- K2In2Sb3 [P21/c]: r2SCAN+rVV10 bulk modulus B 23 GPa
- HgZn3S4 [Pmn21], Cu on Hg's site: the study of a defect (r2SCAN, against HSE06's band edges, with one trapped carrier's self-interaction removed) ΔE_f of the defect at midgap under optimal growth conditions for its formation 0.27 eV
- Zr₄BN₂ [C2/m], (311̄) facet, slab: large: DFT (r2SCAN) r²SCAN adsorption energy of F -2.581 eV
- InAl4Sb5 [Imm2]: QSGW E_g^dir (QSGW) 2.11 eV
- K4MgCl6 [R-3c]: hybrid DFT (HSE06) calculated VBM–CBM gap 6.5 eV
- FeB₂ [Pnma]: DFT-PBEsol ρ 6.10 g/cm^3, energy relative to competing phases -69 meV per atom
- VPt₈ [I4/mmm]: r2SCAN+rVV10 V/N 15 Å3/atom
- CaLaCrVO₆ [Pc]: r2SCAN+U E_form -3.1 eV atom⁻¹
- NdIrBr [R-3m]: rev-vdW-DF2 (remark: 4f moments left out) magnetization M 0.0 μ_B/atom
- K2ZnSe2 [Ibam]: DFT (r2SCAN) hydrogenic donor ionization energy E_D 73.0 meV, donor Bohr radius 12.9 Å, effective static dielectric constant seen by a point charge 7.9
- Ba₃Ca₃Mo₂N₈ [P2₁2₁2₁]: DFT (r2SCAN) elongation of the Wulff polyhedron 1.03, equilibrium morphology flatness 1.22, proportion of the equilibrium particle surface occupied by the dominant facet type 51 %, average surface energy of the equilibrium crystal shape 0.77 J/m2, formation energy of a 5 nm nanoparticle -1.036 eV atom⁻¹, Wadell sphericity of the Wulff polyhedron 0.86
- ordered Hf₀.₅Zr₁.₅C [P3̄m1]: DFT (r2SCAN) shear modulus 53 GPa, Young modulus 139 GPa
- TbNiGe₂ [Cmcm]: DFT-PBEsol V/N 17 Å3/atom; vs measured: volume 17.06 Å³/atom (diffraction)
- Ba₆CeO₈ [Fm3̄m]: r2SCAN+rVV10 bulk modulus B 77 GPa
- Zn₂Al₃CrO₈ [R3̄m]: DFT (r2SCAN) ρ 4.82 g/cm^3, energy relative to competing phases 4 meV per atom, energy of cohesion 5.58 eV atom⁻¹
- Y2Mn2O7 [Fd-3m], neutral O vacancy, O-rich: DFT (r2SCAN) formation energy 3.2 eV